Computed values

| Formula | Symmetry | System | lab value | Method | Remark | Result |
|---|---|---|---|---|---|---|
| Ga5Al2NAs6 | R3m, No. 160 | - | - | DFT (PBEsol) | without LO-TO splitting | highest-frequency Γ mode without LO–TO splitting 568 1/cm |
| InScAl3Sb5 | Imm2, No. 44 | - | - | DFT (PBEsol) | - | hole effective mass m_h* harmonically averaged over directions 0.386 mₑ; Hill shear modulus 8.97 GPa; E_Hill 25.37 GPa; Poisson's ratio from the Hill-averaged bulk and shear moduli 0.414; speed of sound (longitudinal, polycrystalline) 3.688 km s⁻¹ |
| CsClF2 | Pnnm, No. 58 | - | - | DFT (PBEsol) | - | incompressibility 12 GPa |
| CaPd2Ag4 | I4/mmm | - | - | hybrid DFT (HSE06) | - | theoretical VBM–CBM gap 0.00 eV |
| InAl4N5 | Imm2 | - | - | DFT (r2SCAN) | - | v_t (polycrystal) 5.115 km s⁻¹; Θ_D (elastic) 754.2 K |
| RuNiCu | I4mm, No. 107 | - | - | DFT (PBEsol) | - | average DOS within approximately ±0.2 eV of the Fermi level 1.234 states/eV per atom; mean carrier speed at the Fermi energy 2.835 10⁵ m/s; Hill shear modulus 94.91 GPa; E_Hill 250.6 GPa; elastic stiffness c11 356.9 GPa; elastic stiffness c12 170.1 GPa |
| Ag2HPS4 | P1, No. 1 | - | - | DFT (PBEsol) | doubtful | electron effective mass m* 0.29 mₑ |
| Cr2Mn3Al | P4/mmm, No. 123 | +3% biaxial strain in the (001) plane, other dimensions held | - | HSEsol | - | theoretical VBM–CBM gap 0.00 eV |
| Au2HgSiSe4 | I-42m, No. 121 | - | - | DFT (PBEsol) | - | maximum zone-centre vibrational frequency of the computational cell 369.1 1/cm |
| ZrTiCo2Cu2In2 | P-4m2, No. 115 | -0.8% biaxial strain in the (110) plane | - | DFT (r2SCAN) | without LO-TO splitting | highest-frequency Γ mode without LO–TO splitting 243 1/cm |
| rutile SnO2 | P42/mnm | +2% biaxial strain in the (100) plane | SnO2 (P42/mnm): band gap = 3.7 eV (n-type) | LC-ωPBE | - | theoretical minimum direct energy gap 8.173 eV |
| Ca4PAsO | I4mm, No. 107 | - | - | DFT (r2SCAN) | - | average volume per atom 22.3 Å³/atom |
| B1 cadmium sulfide | - | -1% biaxial strain in the (001) plane | unstrained CdS (F-43m): volume = 24.81 Å³/atom (diffraction) | DFT (r2SCAN) | - | average volume per atom 20.1 Å³/atom |
| LaTaN2Te | P4mm, No. 99 | - | - | SCAN+rVV10 | - | average volume per atom 20.5 Å³/atom |
| Zn2AlBiO6 | R3, No. 146 | -3% biaxial strain in the (11-20) plane, other dimensions held | - | hybrid DFT (HSE06) | - | theoretical minimum direct energy gap 2.747 eV |
| PtAsO2F6 | Cmmm | - | - | PBEsol+SOC | - | maximum atom-resolved spin moment 0.330 Bohr magnetons; maximum absolute site-resolved orbital moment m_orb 0.325 Bohr magnetons |
| CsKHgTe | F-43m | - | - | DFT (PBEsol) | - | average volume per atom 38.8 Å³/atom |
| Y2SnTe4 | C2/m, No. 12 | - | - | DFT (PBEsol) | - | average volume per atom 34.2 Å³/atom |
| Cs2ZrCl6 | P-3m1 | +1% uniaxial strain along [1-100] | - | r²SCAN+D3(BJ)+SOC | - | elastic strain energy 0.264 meV per atom; σ (uniaxial, tension positive) 0.275 GPa |
| Au3PO4 | P-3m1, No. 164 | - | - | DFT (r2SCAN) | - | average DOS within approximately ±0.4 eV of the Fermi level 0.506 states/eV per atom |
| Ti3GaC | Cmcm, No. 63 | - | - | DFT (r2SCAN) | - | a-axis length 3.133 Å; b-axis length 10.67 Å; length of lattice vector c 8.402 Å; ρ 5.328 g/cm³; mean nearest-neighbour distance 2.231 Å; d_min(Ti–first shell) 2.105 Å |
| PbSnSSe | P2/m | - | - | DFT (r2SCAN) | without LO-TO splitting | highest-frequency Γ mode without LO–TO splitting 204 1/cm |
| CaRuO4 | I41/a | - | - | SevenNet-0 (machine-learned potential) | - | minimum optical phonon frequency ω_min at the Γ point (imaginary modes negative) 111.2 1/cm |
| zinc-blende HgSe | F-43m | -2% biaxial strain in the (111) plane | - | MS1 | - | elastic strain energy 6.364 meV per atom; mean in-plane stress (negative in compression) -1.690 GPa |
| Be2Hg2ZnS5 | I-4m2, No. 119 | -1.2% uniaxial strain along [110] | - | PET-MAD-S 1.6 (machine-learned potential) | - | elastic strain energy 0.475 meV per atom; σ (uniaxial, tension positive) -0.670 GPa |
| rubidium tetrachlorozincate | I4/mmm, No. 139 | - | - | rSCAN | - | theoretical VBM–CBM gap 3.88 eV |
| Al3AsSb2 | P3m1, No. 156 | - | - | TPSS | - | ΔE_f -0.21 eV atom⁻¹ |
| ruthenium monoboride | Immm, No. 71 | - | - | RPA@r²SCAN | - | ΔE_f -0.28 eV atom⁻¹ |
| MgBeGe2As2P2 | C2, No. 5 | - | - | DFT (r2SCAN) | - | ΔE_f -0.29 eV atom⁻¹ |
| Y2TeS | R-3m, No. 166 | - | - | DFT (r2SCAN) | - | ΔE_f -1.94 eV atom⁻¹ |
| CsTaO3 | R-3 | - | - | DFT (r2SCAN) | - | average volume per atom 18.1 Å³/atom |
| Rb2CuBr3Cl | Amm2, No. 38 | on the lattice of Rb2AgBr3Cl | - | DFT (LDA) | - | total magnetic moment per atom 0.00 μB/atom |